First-principles data

At the DFT (PBEsol) level, Mn7 Sn1 (Fm-3m) (remark: doubtful) shows an enthalpy of formation of 0.18 eV/atom.

According to PBEsol+D3(BJ), Cs4 Mg2 Si1 Sn1 (Amm2) has a volume per atom of 40.0 A^3/atom.

At the DFT (PBEsol) level, GdZnGa (P63/mmc) shows a magnetic moment of 2.42 Bohr magnetons per atom.

At the DFT (PBE) level, V6Rh7Al16 (I4/mmm) shows a volume per atom of 15.0 A^3/atom.

When Fe3 Sn2 (R-3m) is measured, the net moment is 1.26 μB/atom (roughly, at 5 K, by magnetometry, on a single crystal). According to mBEEF, Fe3 Sn2 (R-3m) (+3% (0001) biaxial strain, out-of-plane dimension fixed) has a magnetic moment of 1.40 Bohr magnetons per atom.

According to r²SCAN+D3(BJ), C2 Hf1 N2 V2 Zr1 (C2/m) has a magnetic moment of 0.34 Bohr magnetons per atom.

At the DFT (r2SCAN) level, Ta4 V3 W1 (P4/mmm) shows a calculated density of 13.71 g/cm^3, a mean distance to the closest neighbouring atom of 2.748 Å, a lattice constant a of 3.183 Å, a c of 12.68 Å and a mean distance between the vanadium site and the 8 closest atoms of 2.744 Å.

According to hybrid DFT (HSE06), Cu5 Ni1 Rh4 (P3m1) (+1% isotropic strain within the (0001) plane) has a magnetic moment of 0.21 Bohr magnetons per atom.

According to hybrid DFT (HSE06), Bi1 Sb1 U1 (P4/nmm) has a magnetic moment of 0.00 Bohr magnetons per atom.

According to DFT (r2SCAN), Zr2CrAg (P4/mmm) (-2% biaxial strain in the (001) plane) has a lattice constant a of 3.159 Å, a c of 7.358 Å, a calculated density of 7.742 g/cm^3, a mean distance to the closest neighbouring atom of 2.817 Å, a shortest Cr–neighbor distance in the first coordination shell of 2.733 Å and a largest Cr–ligand distance in the first coordination shell of 2.733 Å.

At the SG4 level, Mg1 Pt1 Rh1 Sc1 (P-42m) (remark: doubtful) shows an energy relative to the F-43m ordering of -8.222 meV per atom.

According to rev-vdW-DF2, Se1 Sn2 Te1 (Pmn2₁) (+2.4% axial strain in the [100] direction) has an effective mass of electrons of 0.20 mₑ.